crystal, space group, experiment, functional, formation energy [eV/atom]
Ca2MgPt2In3, Cm, -, r2SCAN, -0.81
LuSb2O4Cl, P4/mmm, -, r2SCAN, -2.19
ScNi3Ge2, P6/mmm, -, r2SCAN, -0.48
Ba3MgH8 (barium magnesium hydride), P6_3mc, -, r2SCAN, -0.53
LaMnSi (lanthanum manganese silicide), P4/nmm, -, r2SCAN, -0.61
BiZrGe2O8, I-4m2, -, r2SCAN, -2.06
Sr3U4N9 (strontium uranium nitride), R3, -, r2SCAN, -1.45
Br4 Ce1 F2 K2, C2/m, -, r²SCAN+rVV10, -2.46
Cs4CaF5 (cesium calcium fluoride), I4/m, -, r2SCAN, -2.97
LaY2C6 (lanthanum yttrium carbide), C2/m, -, r2SCAN, -0.34
Sr2YAgS4 (strontium yttrium silver sulfide), P2/m, -, r2SCAN, -1.95
Ca-Cu-Al compound CaCu3Al2, Cmmm, -, r2SCAN, -0.30
YAuSb (yttrium gold antimonide), P3m1, -, r²SCAN+rVV10, -0.90
Pa-Ti-Sn compound PaTi6Sn4, R-3m, -, r2SCAN, -0.40
Y4MgRuZn2, R-3m, -, r2SCAN, -0.33
Tl6SnCl8 (thallium tin chloride), R-3, -, r²SCAN+rVV10, -1.18
K2NaErBr6 (potassium sodium erbium bromide), P2_1/c, -, r²SCAN+rVV10, -2.04
AuNpI5, C2/c, -, r²SCAN+rVV10, -0.75
La15Mg4Al, P4/mmm, -, r2SCAN, -0.02
LiNiPaO4 (lithium nickel protactinium oxide), Imma, -, r²SCAN+U, -2.73
Sr-Mg-Bi compound Sr3Mg2Bi4, C2/m, -, r²SCAN+rVV10, -0.85
C4H7NO4, P21, "formation enthalpy = -970 kJ/mol, or -0.63 eV per atom", r²SCAN+rVV10, -0.69
CaYPt4Si4 (calcium yttrium platinum silicide), P4mm, -, r2SCAN, -1.09
I2 La2 P1, P-3m1, -, r²SCAN+rVV10, -1.83
V6WFe5, Immm, -, r2SCAN, -0.04
Ca3CeTh2As6 (calcium cerium thorium arsenide), C2/m, -, r²SCAN+rVV10, -1.57
Ti-Ta-W compound TiTa2W, Fm-3m, -, r2SCAN, -0.02
Br4 Cs2 F2 Nb1, C2/m, -, r²SCAN+rVV10, -2.19
BaMnGeS4, Fdd2, -, r²SCAN+rVV10, -1.29
C8H11N3O4, P2_1, -, r²SCAN+rVV10, -0.45
Cs4PbF6 (cesium lead fluoride), R-3c, -, r2SCAN, -2.78
Ba-Mg-Al compound Ba6MgAl2, Immm, -, r2SCAN, -0.08